DFT results

AgNbP2 (R-3m)
functional: DFT-LDA
calculated Eg: 0.00 eV

Si2GeP4 (P2_1/m)
functional: GGA-PBE
V/N: 22.9 Å^3/atom

gold lithium selenide AuLi3Se2 (Cmme)
functional: GGA-PBE
calculated min. direct gap: 1.419 eV

Cs6OCl4 (R-3c), +2% [0001] uniaxial strain, lateral dimensions fixed
functional: GGA-PBEsol
nearest-neighbor distance averaged over all atoms: 3.059 Å
shortest center-to-vertex distance in the Cl coordination polyhedron: 3.429 Å
maximum first-shell bond length around chlorine: 3.829 Å

NbWMo2S8 (Pmm2), at 1.5 GPa
functional: PBE+D3(BJ)
maximum first-shell bond length around sulfur: 2.437 Å
volumetric strain: -2.502 %

nickelous carbonate (R-3c)
functional: mBJ
maximum spin magnetic moment on a single atom: 1.822 Bohr magnetons
measured: ordered moment 1.9 μB (for Ni, at 4.5 K, by neutron diffraction, on a powder)

Sn4GeSiO8 (P3m1)
functional: GGA-PBEsol
V/N: 16.0 Å^3/atom

GeBiSbS4, free-standing 2D crystal
functional: PW91
remark: doubtful
ionization potential: 5.85 eV

hafnium tungsten oxide HfWO5 (Pm)
functional: GGA-PBEsol
remark: doubtful
calculated min. direct gap: 0.690 eV

aluminum indium nitride AlIn3N4 (Pmm2)
functional: PBE+D3(BJ)
V/N: 14.2 Å^3/atom

silicon(IV) oxide (P6_222), shear strain of +2.4% between the [0001] and [11-20] directions
functional: HSE06@PBE
calculated Eg: 7.43 eV
measured: unstrained SiO2 (amorphous, fused silica): band gap 9.0 eV (298 K)

lead silicide Pb3Si (P-4m2)
functional: PET-OMAD-S (machine-learned potential)
ΔHf: 0.38 eV atom⁻¹

sodium barium bismuth oxide NaBa4Bi3O (I4/mcm)
functional: DFT-LDA
remark: doubtful: it includes the strain energy of another functional's geometry
ΔHf: -1.43 eV atom⁻¹

SrAl2TiO6 (Imm2)
functional: GGA-PBE
V/N: 10.5 Å^3/atom

CdCu2GeO4 (P-3m1)
functional: GGA-PBE
density of electronic states g(E) within roughly 0.2 eV on either side of the Fermi level: 0.505 states/eV per atom
DOS spin polarization near EF: -35.20 %
maximum spin magnetic moment on a single atom: 0.196 Bohr magnetons

magnesium cadmium oxide MgCd2O3 (Cmc2_1)
functional: MACE-MPA-0 (machine-learned potential)
V/N: 15.2 Å^3/atom

4H-elemental silicon (P6_3/mmc)
functional: GGA-PBEsol
effective mass of electrons: 0.30 m_e
measured: Si (phase not stated): electron mass 0.19 m_e (lowest value of the anisotropic mass)

lithium barium tantalum oxide Li2BaTa2O7 (I4/mmm), ε_[110] = +1.5%, uniaxial
functional: r²SCAN
lattice parameter a: 4.014 Å
c-axis length: 17.99 Å
crystallographic density Dx: 7.163 g/cm3
nearest-neighbor distance averaged over all atoms: 2.049 Å
shortest center-to-vertex distance in the Ta coordination polyhedron: 1.861 Å
maximum first-shell bond length around tantalum: 2.149 Å

GaB2N2P (Amm2)
functional: rVV10
V/N: 13.5 Å^3/atom

indium gallium phosphide In2Ga3P5 (R3m)
functional: GGA-PBE
remark: doubtful: it includes the strain energy of another functional's geometry
ΔHf: -0.34 eV atom⁻¹

MoSSe (P-3m1)
functional: optB88-vdW
bulk elastic modulus: 51 GPa

SnAl2HfO6 (P4/mmm), at 6 GPa
functional: PET-MAD-S 1.6 (machine-learned potential)
V/N: 9.7 Å^3/atom

intermetallic Fe2PtPd (I4/mmm)
functional: PET-OMat-S (machine-learned potential)
lowest optical-branch frequency at the BZ center (negative for an imaginary mode): 126.0 cm-1

zirconium titanium tantalum silicide Zr2TiTaSi4 (Pmm2)
functional: GGA-PBEsol
ΔHf: -0.56 eV atom⁻¹